| Crystal | Symmetry | Case | Method | Remark | Result | measured |
|---|---|---|---|---|---|---|
| MnBi2Te4 | R-3m | neutral Mn vacancy, 28-atom cell | LDA | - | calculated widest gap near the Fermi level 0.322 eV; calculated gap between filled and empty levels 0.000 eV | undoped MnBi2Te4 (R-3m): band gap = 0.17 eV (single crystal, 30 K, infrared interband onset) |
| rock-salt titanium nitride | - | molybdenum substituting for titanium, 1 in 16 | GGA-PBEsol | - | lattice constant a 4.211 Å; mean distance from the doped site to its 6 nearest neighbours 2.144 Å; change in volume per atom 0.329 % | - |
| rhombohedral Al2 As5 Ga3 | #160 | (11-20) face, 4.1 Å film | GGA-PBE | - | ionization energy 5.37 eV | - |
| orthorhombic Al3 Ta1 Ti2 | #47 | (110) face, 6.9 Å film | optB86b-vdW | - | calculated band gap 0.00 eV | - |
| orthorhombic Ni1 Ru1 Si2 | #31 | (010) face, 10.9 Å film | GGA-PBE | - | surface energy 2.68 J/m2 | - |
| CdI2-type nickel dioxide | - | atomically thin sheet, 2 layers | LDA+U | - | ionization energy 8.83 eV | - |
| tetragonal Al1 Co1 | #123 | - | GGA-PBEsol | - | volume 11.2 Å³/atom | - |
| WMoAl10 | P312 | Ga substituting for Al (site 2 of 5), 1 in 30 | GGA-PBE | - | density of states within about 0.4 eV of the Fermi level 0.193 states/eV per atom | - |
| rhombohedral B1 Hf1 N1 Ti1 | #160 | sodium substituting for hafnium, 1 in 7 | MACE-MPA-0 (machine-learned potential) | - | substitution energy 4.73 eV | - |
| trigonal C2 Mo1 W1 | #164 | (10-10) face, 7.6 Å film | GGA-PBE | - | mean distance to the nearest neighbour 2.143 Å; distance between the film's outermost nuclei 6.254 Å; shortest distance between two atoms 2.100 Å | - |
| CuPt-ordered Ga<sub>2</sub>AsSb | #160 | germanium substituting for arsenic, 1 in 7 | LDA | - | density of states within about 0.4 eV of the Fermi level 0.131 states/eV per atom | - |
| orthorhombic Ge1 Se2 Sn1 | #26 | atomically thin sheet, 3 layers | r²SCAN | - | calculated smallest direct gap 0.779 eV | - |
| rhombohedral Ge1 O8 Si3 | #148 | antimony substituting for silicon, 1 in 6 | AM05 | doubtful: the moment doesn't fit the electron count, so bands are partly filled on this k-mesh | calculated widest gap near the Fermi level 1.239 eV; calculated gap between filled and empty levels 0.000 eV | - |
| fcc platinum | - | nickel at a substitutional site, 12.5% Ni | WC | - | density of states within about 0.4 eV of the Fermi level 1.472 states/eV per atom; spin polarisation near the Fermi level -22.04 %; largest spin moment on one atom 0.913 μB | - |
| hexagonal Al2 S1 Se1 | #186 | - | PBE+D3(BJ) | - | formation energy -0.78 eV/atom | - |
| IrRh5 | C2/m | - | GGA-PBEsol | - | density of states within about 0.2 eV of the Fermi level 1.298 states/eV per atom | - |
| tetragonal Co3 Ni1 | #123 | - | GGA-PBEsol | - | bulk modulus 238 GPa | - |
| tetragonal K3 Na1 Te2 | #115 | - | LDA | - | mean electron effective mass 0.26 m_e | - |
| Y3AlO6 | Cm | (010) surface, 3.5 Å film | GGA-PBEsol | - | electron affinity 2.25 eV | - |
| SiP2 | Pbam | sheet, 2 layers | PET-OMat-S+D3(BJ) (machine-learned potential) | - | cleavage energy 0.40 J/m2 | - |
| monoclinic C3 Ta2 V1 | #15 | (010) face, 13.9 Å film | r2SCAN+rVV10 | doubtful: it includes the strain energy of another functional's geometry | surface energy 3.56 J/m2 | - |
| hexagonal Al3 Ga1 Ge4 Sr4 | #187 | - | PBEsol+D3(BJ) | doubtful: it includes the strain energy of another functional's geometry | energy of mixing from SrAlGe and SrGaGe in the P-6m2 structure 0.635 meV/atom | - |
| InAlP2 | P3m1 | (11-20) surface, 8.0 Å film | HSE | - | ionization energy 6.02 eV | - |
| B20 cobalt monogermanide | - | (001) face, 9.1 Å film | SCAN | doubtful: it includes the strain energy of another functional's geometry | surface energy 1.52 J/m2 | - |
| rutile-type zinc fluoride | - | (110) face, 13.6 Å film | TPSS | doubtful: it includes the strain energy of another functional's geometry | surface energy 0.36 J/m2 | - |
| ferroelectric LiNbO3 | R3c | (11-20) surface, 7.6 Å film | optB86b-vdW | - | ionization energy 7.25 eV | - |
| Cs3BrI2 | Cmmm | (100) surface, 12.6 Å film | GGA-PBEsol | - | surface energy 0.13 J/m2 | - |
| orthorhombic Hf1 O8 Sn3 | #47 | - | MACE-MPA-0 (machine-learned potential) | - | volume 12.6 Å³/atom | - |
| trigonal Al2 As2 Ga1 P1 | #156 | (11-20) face, 5.9 Å film | LDA | - | ionization energy 5.46 eV | - |
| tetragonal Lu1 Os2 Si2 | #139 | (100) face, 8.2 Å film | GGA-PBE | - | density of states within about 0.2 eV of the Fermi level 0.843 states/eV per atom | - |
| Na2S3 | Cmc21 | - | PET-OMat-S+D3(BJ) (machine-learned potential) | - | volume 20.2 Å³/atom | - |
| cubic Sn1 Zr3 | #225 | neutral antisite tin on the zirconium sublattice (next to 8 Zr), 32-atom cell | r2SCAN+SOC | - | density of states within about 0.4 eV of the Fermi level 0.980 states/eV per atom | - |